Calculated properties

Calculations on Ir₃Si₅ (P2₁/c, monoclinic) with DFT-r2SCAN yield a volume per atom of 14.8 Å³ per atom. With DFT-r2SCAN, we obtain for SrSc4InON2 (Cmcm) a shear modulus G of 49 GPa and a Young's modulus of 121 GPa. With a search for hops corrected in HSE06 (with a learned potential, which alone relaxed some or all structures), we obtain for InAlO3 (C2/m) (ion: H, by: interstitial, directions: 1) a HSE06 migration barrier of interstitial H along the lowest-energy path of 0.3 eV. With DFT-r2SCAN, we obtain for TaNb₂B₆ (P6/mmm, hexagonal) a theoretical density of 8.66 g/cm³, a decomposition energy (negative if stable) of 23 meV/atom, a cohesive energy (E_coh) of 7.17 eV per atom and a Fermi-level density of states of 0.35 per eV per atom. With DFT-HSE06, we obtain for ZnBe₂S₃ (Imm2, orthorhombic) a computed E_gap of 3.97 eV. With r2SCAN+U, we obtain for MgV4O10 (P-1) a theoretical density of 3.54 g/cm³ and a decomposition energy (negative if stable) of 20 meV/atom. Calculations on FeB₂ (R3̄m, rhombohedral) with DFT-r2SCAN yield a volume per atom of 7.8 Å³ per atom. As measured, FeB2 (P6/mmm) has a volume of 8.12 Å³/atom (diffraction). With DFT-r2SCAN, we obtain for Li₂SnO₃ (C2/c, monoclinic) a shear modulus G of 76 GPa and a Young's modulus of 187 GPa.